First-principles data

PBEsol run on NiAs-type NiTe (P63/mmc), neutral Te-on-Ni antisite, under +0.5% of biaxial strain in the (0001) plane, 32-atom cell finished: electronic DOS in a window of about ±0.4 eV centered on the Fermi energy = 0.605 states/eV per atom
HSE06 run on MoSe3TeW (P3m1, trigonal), iodine-for-selenium substitution (ISe) (site 6 of 6), 16.7% I-doped (remark: doubtful) finished: M_tot per cell = 0.038 Bohr magnetons, maximum atom-resolved spin moment = 0.029 Bohr magnetons
PBE+D3(BJ) run on 3R-NbSe2, 2D form, 2-layer-thick film finished: cleavage energy Ecl = 0.63 J m⁻²
HSE06@PBE run on WMo3S8 (Cm), sheet, 2 layers finished: E_vac − E_VBM = 5.57 eV
PET-OMat-S (machine-learned potential) run on 2H delafossite CuInO2, neutral lithium interstitial (Li_i), 32-atom supercell, elemental reference states finished: ΔEf = -0.61 eV
HSE06 run on α-MoTe2, with -2% equibiaxial strain applied parallel to (0001) (remark: doubtful: the step to a band edge, which was taken from another method's bands, may not hold here) finished: calculated widest band gap in the vicinity of the Fermi level = 1.143 eV, calculated energy separation between the highest filled and lowest empty states = 1.143 eV; vs experiment: unstrained MoTe2 (2H, P63/mmc): band gap 0.88 eV (300 K, infrared measurement at ambient conditions)
HSEsol run on Cd3S5Zn2 (Cm, monoclinic), (010) slab, thickness t = 8.1 Å finished: CBM depth below vacuum = 3.90 eV
PBE0 run on Pb4HfZrTi2O12 (Imm2) finished: calculated bandgap = 4.06 eV
revPBE+D3(BJ) run on CdZnTe2 (P-4m2), Bi substituting for Te, 25% Bi (remark: doubtful) finished: M_tot per cell = 0.084 Bohr magnetons, maximum atom-resolved spin moment = 0.034 Bohr magnetons
vdW-DF-C09 run on Ag2Cl6Re (R-3, rhombohedral) finished: maximum atom-resolved spin moment = 2.092 Bohr magnetons
r2SCAN run on Ge3Si4Sn (P3m1, trigonal), neutral germanium vacancy (VGe) (site 2 of 3), supercell of 32 atoms finished: electronic DOS in a window of about ±0.4 eV centered on the Fermi energy = 0.116 states/eV per atom
HSE06 run on C3PbSi2 (Imm2, orthorhombic), (100) slab, thickness t = 8.2 Å (remark: doubtful: the step to a band edge, which was taken from another method's bands, may not hold here) finished: calculated bandgap = 0.57 eV
r2SCAN run on GeSi3O8 (C2), neutral O vacancy (site 3 of 4), 24-atom cell, from the pure elements finished: ΔEf = 5.44 eV
r2SCAN run on rutile GeO2 (P42/mnm, tetragonal) (remark: doubtful: it includes the strain energy of another functional's geometry) finished: enthalpy of formation = -1.82 eV/atom; vs experiment: formation enthalpy -580.1 kJ/mol, or -2.004 eV/atom (298.15 K)
r2SCAN run on HfTiV2O8 (Cm) finished: net magnetization = 0.17 μ_B/atom
SevenNet-l3i5 (machine-learned potential) run on Cu2Pt (P-3m1, trigonal), (11-20) slab, thickness t = 6.7 Å finished: surface formation energy = 1.85 J m⁻²
PW91 run on AsCo2S2Sb (P21, monoclinic), (001) slab, thickness t = 5.7 Å (remark: doubtful: the gap is so narrow that the bands may be crossed or inverted) finished: calculated bandgap = 0.07 eV
PET-OMat-S (machine-learned potential) run on GePdW (P-62m, hexagonal) finished: enthalpy of formation = 0.14 eV/atom
r2SCAN run on GeO8SnZr2 (I-42m, tetragonal) finished: volume = 10.9 Å³/atom
PBEsol run on α-Al2O3, fluorine-for-oxygen substitution (FO), 1 of 24 replaced finished: ΔE_sub = 4.17 eV
PBE+D3(BJ) run on Cd4Se3Te (Cm, monoclinic), antimony-for-cadmium substitution (SbCd) (site 1 of 4), 6.25% Sb-doped (remark: doubtful: the moment doesn't fit the electron count, so bands are partly filled on this k-mesh) finished: M_tot per cell = 0.778 Bohr magnetons, maximum atom-resolved spin moment = 0.579 Bohr magnetons
PBEsol run on CdIn4O8Zn (F-43m, cubic), neutral cadmium self-interstitial (Cd_i), supercell of 28 atoms finished: maximum displacement of a host atom from its unrelaxed position = 1.673 Å
MS2 run on BrCrS (Pmmn, orthorhombic), 2D form, 2-layer-thick film finished: CBM depth below vacuum = 5.00 eV
PBE+D3(BJ) run on I2Sr (Pnma, orthorhombic) finished: calculated widest band gap in the vicinity of the Fermi level = 3.814 eV, calculated energy separation between the highest filled and lowest empty states = 3.814 eV
PBEsol run on Al2As8GaIn5 (Pm, monoclinic) finished: enthalpy of formation = -0.25 eV/atom
optB88-vdW run on MoTe4W (C2/m, monoclinic) finished: volume = 27.2 Å³/atom
PBE run on GeNiPdSi (P21/m, monoclinic) finished: volume = 14.5 Å³/atom
PET-MAD-S 1.6 (machine-learned potential) run on Pd2GeSi (Pmc21) finished: volume = 15.5 Å³/atom
HSE06 run on O2Si (P6222, hexagonal) finished: calculated bandgap = 7.51 eV; vs experiment: O2Si (phase not stated): band gap 9.0 eV (indirect)
PET-OMat-S (machine-learned potential) run on Al4InSb5 (Cm, monoclinic), neutral aluminum vacancy (VAl) (site 4 of 4), 30-atom supercell, elemental reference states finished: ΔEf = 1.69 eV
HSE06 run on InN (F-43m), (110) surface, 7.1 Å film finished: calculated bandgap = 1.31 eV; vs experiment: bulk InN (zincblende, F-43m): band gap 0.61 eV (direct)
PBEsol run on BInP2 (R3m, rhombohedral) finished: unit cell dimension a = 3.629 Å, unit-cell parameter c = 18.80 Å, mass density = 4.359 g/cm3, average nearest-neighbour interatomic distance = 2.118 Å, smallest interatomic separation = 1.934 Å